Crystal, Space group, experiment, Method, Remark, Theoretical band-gap energy [eV]
Pr10Si6O20CN6, "P1, No. 1", -, HSE06 hybrid DFT, 4f levels left out, 4.83
YCuTe2 (yttrium copper telluride), "Pnma, No. 62", "YCuTe2 (low-temperature trigonal, P-3m1): band gap 0.6 eV (ceramic)", HSE06 hybrid DFT, -, 1.21